Calculated properties

When I substituting for Se in Cu2HgGeS3Se in Cm (1 in 4) is calculated with HSE06 hybrid DFT, the calculated widest gap near the Fermi level is 0.734 eV and the calculated gap between filled and empty levels is 0.000 eV.
We ran GGA-PBEsol on a neutral Co-site vacancy in CoLa₂MgC in P4/mmm (30-atom supercell) and found that its density of states within about 0.4 eV of the Fermi level is 0.748 states/eV per atom.
When a (110)-oriented InAgAu₂Y₃Mg₂ surface in Amm2 (5.8-Å-thick slab) is calculated with r2SCAN+D3(BJ)-ATM+SOC, the density of states within about 0.2 eV of the Fermi level is 0.775 states/eV per atom.
We ran rMS-RPBEl on PuSe in Fm-3m and found that its volume is 24.8 Å³ per atom. In the lab, PuSe (Fm-3m) shows a volume of 24.05 Å³/atom (diffraction).
When a thin (100)-oriented layer of Ga₂Ni₂Ca (~8 Å thick, outermost Ca replaced by Sr) is calculated with vdW-DF3-opt2, the work function is 3.80 eV.
When ScIn2Ga2N5 in R3m is calculated with r2SCAN meta-GGA, the lattice constant a is 3.373 Å and the lattice constant c is 41.61 Å.
When a (110)-oriented RbPS₃ surface in Immm (10.7-Å-thick slab) is calculated with GGA-PBEsol, the electron affinity is 3.35 eV.
We ran r2SCAN meta-GGA on Zn substituting for Ag (next to 9 Ag and 3 Co) in AgCo in P6̄m2 (1 in every 27 substituted) (remark: doubtful: the cells may differ in a second way, such as a distortion that only some of them made, so their differences needn't come from the stated change) and found that its density of states within about 0.4 eV of the Fermi level is 0.599 states/eV per atom, its spin polarisation near the Fermi level is -56.05 %, its net spin moment of the cell is 51.3 μB and its largest spin moment on one atom is 2.097 μB.
We ran HSE06 hybrid DFT on Li2O in P42/mnm and found that its lattice constant a is 4.271 Å, its lattice constant c is 3.052 Å, its density is 1.783 g/cm³, its mean distance to the nearest neighbour is 1.886 Å and its shortest distance between two atoms is 1.886 Å. In the lab, Li2O (Fm-3m) shows a density of 2.013 g/cm³ (given as specific gravity).
We ran HSE06 hybrid DFT on a (112̄0)-oriented RhRb₂F₆ surface in P3̄m1 (11.8-Å-thick slab) (remark: doubtful: it includes the strain energy of another functional's geometry) and found that its surface energy is 0.31 J/m².
When La substituting for Sr in Al₃GaPt₄Sr₂ in C222 (1 in every 6 substituted) is calculated with HSE06 hybrid DFT, the density of states within about 0.4 eV of the Fermi level is 0.419 states/eV per atom.
When a neutral Ag-site vacancy (site 4 of 4) in Cu₂Ag₇ in C2/m (in the copper-rich limit, using a cell of 27 atoms) is calculated with r2SCAN meta-GGA, the formation energy is 1.02 eV.
When a (110)-oriented AlZn₃Zr₄ surface in P4/mmm (10.8-Å-thick slab) is calculated with GGA-PBEsol, the density of states within about 0.2 eV of the Fermi level is 1.038 states/eV per atom.
When a neutral Ga-site vacancy (site 2 of 2) in AlGaP₂ in Pmm2 (48-atom supercell) is calculated with r2SCAN+rVV10, the net spin moment of the cell is 3 μB and the largest spin moment on one atom is 0.363 μB.
We ran GAM on CaBa₃S₄ in Cmmm and found that its transverse speed of sound in a polycrystal is 2.594 km/s and its elastic Debye temperature is 271.5 K.
When a (110)-oriented CuFe₂Hf₃ surface in P4/mmm (8.7-Å-thick slab) is calculated with SevenNet-0 (machine-learned potential), the surface energy is 1.76 J/m².
We ran MACE-MPA-0 (machine-learned potential) on Ga₃AlIn₃P₂As₅ in Cm and found that its shear modulus (Hill average) is 28.16 GPa, its Young's modulus (Hill average) is 73.52 GPa, its highest zone-centre vibration of the computed cell is 402.1 cm⁻¹, its energy of mixing from In3Al4P2As5 and In3Ga4P2As5 in the Cm structure is -0.551 meV/atom, its Poisson's ratio (Hill average) is 0.306 and its Vickers hardness (empirical estimate) is 4.252 GPa.
When Pd substituting for Ru in Zr3RuRh2 in P4/mmm (1 in 4) is calculated with PET-OMat-S (machine-learned potential), the substitution energy is 0.16 eV.
We ran r2SCAN meta-GGA on CdZn₄S₃Se₂ in Immm and found that its volume is 18.1 Å³ per atom.
We ran HSE06 hybrid DFT on Sr substituting for La in BiLaTe in Pnma (1 in every 8 substituted) and found that its calculated widest gap near the Fermi level is 0.574 eV and its calculated gap between filled and empty levels is 0.000 eV.
When C14N2H6SeS in P1 is calculated with r2SCAN+D3(BJ), the volume is 11.4 Å³ per atom.
When a neutral C interstitial in TiTaPt2Al4 in Pmm2 (32-atom cell, from the pure elements) is calculated with HSE06 hybrid DFT (remark: doubtful: it includes the strain energy of another functional's geometry), the formation energy is 0.35 eV.
When a thin (001)-oriented layer of Cu₂NiTi (~10 Å thick ({001} of the parent tetragonal lattice), outermost Cu replaced by Co) is calculated with GGA-PBEsol, the work function is 4.43 eV.
When a (101̄0)-oriented hexagonal close-packed Ba surface (11.3-Å-thick slab) is calculated with GGA-PBEsol, the surface energy is 0.39 J/m².
When I substituting for Se (site 2 of 3) in In₂ZnSSe₃ in P1 (1 in every 15 substituted) is calculated with HSE06 hybrid DFT, the calculated widest gap near the Fermi level is 1.952 eV and the calculated gap between filled and empty levels is 0.000 eV.
When the (001) surface of CsAlTe2 in C2/c (11.9 Å film) is calculated with BLYP, the ionization energy is 4.41 eV.
When a (101)-oriented ZnNiHf₂N surface in P4/nmm (13.0-Å-thick slab) is calculated with vdW-DF3-opt1 (remark: doubtful: it includes the strain energy of another functional's geometry), the surface energy is 2.03 J/m².
When Mg₂SrBa₃S₄Br₄ in Amm2 is calculated with r2SCAN meta-GGA (remark: doubtful), the hole mass (harmonic mean over directions) is 0.804 m_e.
When Zr substituting for vanadium in V₂TaC₂ in R3̄m (1 in every 14 substituted) is calculated with r2SCAN meta-GGA, the lattice constant a is 3.039 Å, the lattice constant c is 21.23 Å, the mean distance from the doped site to its 3 nearest neighbours is 2.198 Å and the change in volume per atom is 2.246 %.
We ran r2SCAN+D3(BJ) on Bi substituting for Sb in Cu₂CaSb₂O₄Se₂ in C2/m (1 in every 8 substituted) and found that its lattice constant a is 5.292 Å, its lattice constant b is 5.292 Å, its lattice constant c is 13.01 Å, its mean distance from the doped site to its 4 nearest neighbours is 2.204 Å and its change in volume per atom is 0.564 %.
When P substituting for Se (site 3 of 3) in TiZr₂Se₃Te₃ in P3m1 (1 in every 12 substituted) is calculated with r2SCAN meta-GGA (remark: doubtful: it includes the strain energy of another functional's geometry), the substitution energy is 1.90 eV.
We ran r2SCAN meta-GGA on a (001) film of Sr2SbBr (about 10 Å thick ({100} on the underlying cubic axes), with Bi for the outermost Sb) and found that its electron affinity is 2.67 eV.